Computed values

crystal  space group  case  functional  remark  result  observed
Li4In3GaSe8  R3m  -0.5% biaxial strain in the (0001) plane  PBE  -  length of lattice vector a 8.325 Å; c 20.91 Å; mass per unit volume 4.261 g/cm^3; average nearest-neighbor distance 2.485 Å; distance from gallium to the closest atom in its first coordination shell 2.327 Å; longest Ga bond length in the first coordination shell 2.566 Å  -
NaCl-type ZrAs  -  under biaxial strain of +0.5% in the (001) plane  PBE  -  atomic volume 20.5 Å^3/atom  unstrained ZrAs (P63/mmc): volume = 20.16 Å³/atom (diffraction)
Zn$_{5}$HgS$_{6}$  Pm  -  PBEsol+D3(BJ)  -  hole effective mass (harmonic mean over directions) 0.365 m0  -
ordered Cd$_{0.8}$Hg$_{0.2}$Te  Imm2  +1% [100] uniaxial strain  r2SCAN  -  electron effective mass 0.06 m0  -
La2ScAlO6  P4/mmm  at 4 GPa  PBE  -  electron effective mass 0.63 m0  -
Al8C5  R-3m  -  rev-vdW-DF2  doubtful: it includes the strain energy of another functional's geometry  formation energy per atom 0.11 eV per atom  -
RuZrHfN$_{3}$  P$\bar{3}$m1  -  MACE-MPA-0 (machine-learned potential)  -  elastic modulus C$_{11}$ 368.8 GPa; elastic modulus C$_{12}$ 246.0 GPa; elastic modulus C$_{13}$ 188.4 GPa; elastic modulus C$_{33}$ 294.7 GPa; elastic modulus C$_{44}$ -80.63 GPa  -
GaLaSrO$_{4}$  I4mm  (110) plane strained biaxially by +1.5%, remaining dimensions unchanged  vdW-DF-cx  -  electron effective mass 0.80 m0  -
NiPtW$_{2}$  Pmmm  -  PBE  -  bulk modulus B$_{0}$ 274 GPa  -
ordered MgS$_{0.5}$Te$_{0.5}$  P3m1  under biaxial strain of -2% in the (11$\bar{2}$0) plane  PBEsol  -  out-of-plane strain ε$_{⊥}$ for the (11$\bar{2}$0) orientation 2.277 %  -
Zn$_{3}$SeTe$_{2}$  Imm2  -  TPSS  -  hole effective mass (harmonic mean over directions) 0.219 m0  -
NbTaO$_{5}$  Pmm2  -  MACE-MPA-0 (machine-learned potential)  -  atomic volume 14.4 Å^3/atom  -